DFT results

| crystal | symmetry | system | method | WF [eV] | observed |
|---|---|---|---|---|---|
| Sr6ScRu2O12 | #12 | (110) surface plane, outermost layer half a layer of O, subsurface Sr | r2SCAN | 3.00 | - |
| rock-salt indium(II) selenide | #225 | (100) surface plane, outermost layer InSe, subsurface InSe | r2SCAN | 4.19 | InSe (R3m): work function = 4.5 eV ((001) face, XPS secondary-electron cutoff) |
| ScPd2Sn2 | #59 | (010) surface plane, outermost layer ScPd2Sn2, subsurface ScPd2Sn2 | r2SCAN | 4.06 | - |
| Cr6C2N | #162 | (0001) surface plane, outermost layer half a layer of N, subsurface 2 Cr | r2SCAN | 4.96 | - |
| Ti2PtAuAl2 | P-6m2 | (10-10) surface, ending in half a plane of AuAl over 2 Ti | r2SCAN | 4.62 | - |
| Sc5Zr4N10 | #12 | (001) surface plane, outermost layer ScN, subsurface ScN and ScN | r2SCAN | 2.61 | - |
| CeOs2B2 | #70 | (111) surface plane, outermost layer Ce, subsurface B | r2SCAN | 3.08 | - |
| UCr2Al20 | #227 | (110) surface plane, outermost layer CrAl, subsurface 2 Al | r2SCAN | 4.18 | - |
| Zr6FeAl2 | P-62m | (0001) surface, ending in Zr3Fe over Zr3Al2 | r2SCAN | 3.16 | - |
| Pt5ZnP | #123 | (101) surface plane, outermost layer Pt, subsurface Pt and ZnP | r2SCAN | 5.03 | - |
| La2Mg4RhIr | #38 | (100) surface plane, outermost layer Mg, subsurface LaIr | r2SCAN | 3.29 | - |
| Hf3Cu4Si2 | P-62m | (10-10) surface, ending in HfCu2 over Cu | r2SCAN | 3.76 | - |
| ScAgInSn | #47 | (010) surface plane, outermost layer ScIn, subsurface AgSn | r2SCAN | 3.79 | - |
| PrV2Al20 | #227 | (100) surface plane, outermost layer 4 Al, subsurface Al | r2SCAN | 4.34 | - |
| filled skutterudite UFe4P12 | - | (100) surface plane, outermost layer 4 P, subsurface 4 Fe | r2SCAN | 4.93 | - |
| Pd3Bi | #51 | (001) surface plane, outermost layer PdBi, subsurface 4 Pd | r2SCAN | 4.65 | - |